Simulation summary

* C3IN [P21/m]: HSE06+D3 calculated VBM–CBM gap 4.4 eV
* La2Rh3Au [R-3m]: HSE06 calculated VBM–CBM gap 0.0 eV
* Mg4Mn4Si3Ge [I4mm], +1% axial strain in the [110] direction: PBEsol+DMFT (remark: not the ground state) calculated VBM–CBM gap 0.0 eV
* OsPt2 [P-3m1]: HSE06 calculated VBM–CBM gap 0.0 eV
* SrZn2P [I-4m2]: PBEsol calculated VBM–CBM gap 0.0 eV
* BNbO4 [I-4], using the BVO4 cell parameters: AM05 calculated VBM–CBM gap 4.4 eV
* Rb2La2SSe3 [P3m1]: DD-r²SCANH calculated VBM–CBM gap 3.8 eV
* LiGaTe2 [P3m1], using the LiAlTe2 cell parameters: HSE03 calculated VBM–CBM gap 0.2 eV; vs experimental value: unstrained LiGaTe2 (chalcopyrite, I-42d): band gap = 2.31 eV
* Mg3CdO4 [P3m1], using the Mg3ZnO4 cell parameters: HSE06 calculated VBM–CBM gap 2.6 eV
* FrRbAg2Te2 [P-3m1]: HISS calculated VBM–CBM gap 1.5 eV
* Hf2TaTiN2 [Amm2]: HSE06 calculated VBM–CBM gap 0.0 eV
* Ag2Cu2TiTe4 [I-42m], +1.5% biaxial strain in the (001) plane: HSE06 calculated VBM–CBM gap 1.6 eV
* MoP [P-6m2]: rMS-RPBEl calculated VBM–CBM gap 0.0 eV; vs experimental value: band gap = 0 eV (a metal, no gap)
* Mg2ScAl3O8 [R-3m]: GW (G₀W₀@r²SCAN) calculated VBM–CBM gap 7.3 eV
* Cs4Pt2S2TeSe [Cm], under an applied pressure of 2 GPa: HSE06 calculated VBM–CBM gap 2.1 eV
* Rh3Zn2Sb [P-3m1], +1% axial strain in the [11-20] direction: HSE06 calculated VBM–CBM gap 0.0 eV
* Ga5Sb3Te3 [Pmm2], using the Al5Sb3Te3 cell parameters: r2SCAN calculated VBM–CBM gap 0.3 eV
* In3AlAs4 [R3m], +1.6% axial strain in the [11-20] direction: HSE12s calculated VBM–CBM gap 0.8 eV
* CdHgSe2 [P-4m2]: OFR2 calculated VBM–CBM gap 0.0 eV
* AlSBr [P3m1]: HSE06+D3(BJ) calculated VBM–CBM gap 4.1 eV
* SrClBr [R-3m], (11-20) in-plane biaxial strain of +1%, no out-of-plane cell relaxation: r²SCAN+D3(BJ)-ATM calculated VBM–CBM gap 5.2 eV
* Al2Ga2SnSb2Te [C2]: HSE06 calculated VBM–CBM gap 1.2 eV
* CaFe2Si2 [I4/mmm], +2% uniaxial strain along [100]: HSE06 calculated VBM–CBM gap 0.0 eV
* M'-LuTaO4, using the InTaO4 cell parameters: TASK calculated VBM–CBM gap 5.5 eV
* Pb2MgS2Se [P-3m1], using the Pb2CdS2Se cell parameters: HSE06 calculated VBM–CBM gap 1.1 eV
* TlAu2Sb [R-3m]: HSE06 calculated VBM–CBM gap 0.0 eV
* hexagonal Sb2Te [P-3m1], +1.6% axial strain in the [1-100] direction: TM calculated VBM–CBM gap 0.0 eV
* LiTaF6 [Fm-3m], using the LiVF6 cell parameters: PBEsol calculated VBM–CBM gap 6.4 eV
* LiNbOsPb [F-43m], using the LiNbOsSn cell parameters: HSE06 calculated VBM–CBM gap 1.0 eV
* In2Te5(I): revPBE0 calculated VBM–CBM gap 2.1 eV
* CaRhO6I [P312]: HSE06 calculated VBM–CBM gap 3.3 eV
* Ba4MgCd [P4/mmm]: HSE06 calculated VBM–CBM gap 0.0 eV